Simulation summary

Ag₅Au₇Sb₄O₁₆ (space group P2) by SevenNet-l3i5 (machine-learned potential) => V/N 15 Å3/atom
HfSnPtS₆ (space group P3̄1m) by rev-vdW-DF2 => V/N 22 Å3/atom
C₄H₂N₄S₄ (space group C2/c), under 4.5 GPa pressure by HSE06+D3 => V/N 12 Å3/atom; vs experiment: C4H2N4S4 (C2/c) at ambient pressure: volume 15.05 Å³/atom (291 K, diffraction)
CdHgOTe (space group P4̄) by DFT-PBEsol => V/N 24 Å3/atom